Task: estimate the PET-OMat-S (machine-learned potential) result for TiCu4 in #87.
Answer: enthalpy of formation -0.07 eV atom⁻¹
Experiment gives TiCu4 (Pnma) a formation enthalpy of -27.65 kJ/mol (calorimetry).